DFT results

vdW-DF3-opt2 predicts that a Cs3O2S2V(100) slab (Imm2) (16.3 Å slab) (remark: doubtful: it includes the strain energy of another functional's geometry) has a specific surface energy of 0.13 J/m^2.
SevenNet-l3i5 (machine-learned potential) predicts that AlPd2Y3 (P4/mmm) has an E_f of -0.73 eV atom⁻¹.
LDA predicts that F2HfO6P2 (P-3m1) (remark: doubtful) has a hole effective mass (harmonic mean over directions) of 2.160 m_0.
r²SCAN+rVV10 predicts that a Bi dopant on a Sn site in Hf2Se8SnZr (P3m1) (substituted fraction x = 1/4) (remark: doubtful: it includes the strain energy of another functional's geometry) has an energy of substitution of 1.12 eV.
HSE06 predicts that Cu substituting for Pd (site 1 of 4) in Pt3Pd7 (P-1) (1 in 21) has a DOS near EF (about ±0.4 eV) of 1.104 states/eV per atom.
r2SCAN gives an Ir dopant on an Al site in chalcopyrite silver aluminum sulfide (substituted fraction x = 1/8) an energy of substitution of 4.82 eV.
PET-MAD-S 1.6 (machine-learned potential) gives a neutral Sb vacancy defect (site 2 of 4) in ordered GeSb2S0.5Te3.5 (Cm) (pure-element reservoirs, 42-atom supercell) (remark: doubtful: it includes the strain energy of another functional's geometry) an E_form of 0.97 eV.
r2SCAN predicts that CdGeTeO6 (P312) has a unit cell dimension a of 5.050 Å, a c lattice constant of 4.876 Å, a crystal density of 6.301 g/cm^3, a mean NN distance of 1.950 Å and a minimum atomic pair distance r_min of 1.899 Å.
HSE06 gives GaSiO3 (P-31m) a crystal density of 4.206 g/cm^3, a mean NN distance of 1.724 Å, a unit cell dimension a of 4.851 Å, a c lattice constant of 5.651 Å and an average nearest-neighbor distance around Si (CN = 3) of 1.661 Å.
HSE06 predicts that Cd2Hg4S5Te (P3) has a theoretical VBM–CBM gap of 0.82 eV.
PBEsol gives a neutral S vacancy (site 3 of 3) in Ba6S5Te (C2/m) (36-atom cell, from the pure elements) (remark: doubtful) an E_form of 4.32 eV.
PBEsol gives a neutral Sn vacancy (site 1 of 3) in Sn3Ge4C (P3m1) (32-atom cell, from the pure elements) an E_form of 0.97 eV.
HSE03 gives the (001) surface of Ti2Au (I4/mmm) (5.6 Å film) a DOS near EF (about ±0.2 eV) of 2.078 states/eV per atom.
r2SCAN gives FeIr4Ta3 (Cmmm) an average volume per atom of 15.4 Å³/atom.
HSE06 gives Mo2Pt4Ni3 (C2/m) (remark: doubtful: it includes the strain energy of another functional's geometry) an E_f of -0.22 eV atom⁻¹.
LDA predicts that Au2SbSn (R-3m) has a DOS near EF (about ±0.2 eV) of 0.470 states/eV per atom and a mean carrier speed at the Fermi energy of 10.01 10⁵ m/s.
PBEsol gives a neutral O vacancy in La2FeAlO6 (R-3) (40-atom cell) (remark: not the ground state) a total magnetic moment per cell of 18 Bohr magnetons and a highest spin magnetic moment among all atomic sites of 3.739 Bohr magnetons.
HSE06+D3 gives a 2D sheet of BrHIY (P63mc) (thickness 1 layer) a theoretical Eg^dir of 4.469 eV.
r2SCAN predicts that an AuCa4N2Sn(010) slab (Amm2) (8.7 Å slab) has a specific surface energy of 1.14 J/m^2.
LDA+U predicts that a N dopant on an O site (site 5 of 5) in MgO5TiZr (Cmc21) (with 10% nitrogen) has a theoretical HOMO-LUMO energy gap ΔEHL of 0.177 eV.
PBEsol gives Al2CoCu (Cmme) a bulk modulus K of 160 GPa.
HSE06 predicts that a Te dopant on a Ti site in O4Sn2Ti (P42/mbc) (substituted fraction x = 1/4) (remark: doubtful: it includes the strain energy of another functional's geometry) has an energy of substitution of 8.05 eV.
r²SCAN+D3(BJ) predicts that In2IrO6 (Pnnm) has a DOS near EF (about ±0.4 eV) of 0.528 states/eV per atom.
r2SCAN gives Ba substituting for La in La2Pt6PdB (R-3m) (1 in 8) an energy of substitution of 1.33 eV.
LDA predicts that a P dopant on an O site (next to 3 Ca and 3 Mg) in Ca2MgO3 (P-3m1) (substituted fraction x = 1/12) has a total magnetic moment per cell of 1 Bohr magnetons and a highest spin magnetic moment among all atomic sites of 0.679 Bohr magnetons.
PBEsol gives an Al dopant on a Si site (site 1 of 2) in keatite (silica) (P43212) (substituted fraction x = 1/12) a total magnetic moment per cell of 1 Bohr magnetons and a highest spin magnetic moment among all atomic sites of 0.136 Bohr magnetons.
PBEsol predicts that the (010) surface of CaTa2O6 (C2/m) (5.7 Å film) has an EA of 2.61 eV.
SevenNet-0 (machine-learned potential) predicts that a neutral Sn vacancy defect in anatase-type tin dioxide (Sn-rich limit, 30-atom supercell) has an E_form of 11.04 eV.
DD-PBE0 predicts that a Ge dopant on a Te site (4-fold site) in digallium pentatelluride (Ga2Te5) (I4/m) (substituted fraction x = 1/20) has a theoretical largest gap near EF of 1.182 eV and a theoretical HOMO-LUMO energy gap ΔEHL of 1.182 eV. In experiments on Ga2Te5 (I4/m), the smallest direct gap is 1.36 eV (film, optical absorption corrected for scattering).
PBEsol predicts that a Mn4MoV5(110) slab (P4/mmm) (8.1 Å slab) has a specific surface energy of 3.20 J/m^2.
r2SCAN gives NdCoAsO (P4/nmm) a DOS near EF (about ±0.2 eV) of 1.215 states/eV per atom, a spin polarisation near the Fermi level of 84.81 % and a highest spin magnetic moment among all atomic sites of 2.811 Bohr magnetons. Measurements on it find an ordered moment of 1.39 μB (tetragonal ZrCuSiAs type, for Nd, 0.3 K, powder neutron diffraction).
PET-OMAD-S (machine-learned potential) predicts that an AgAu4Ga2La(11-20) slab (R-3m) (8.9 Å slab) has a specific surface energy of 0.85 J/m^2.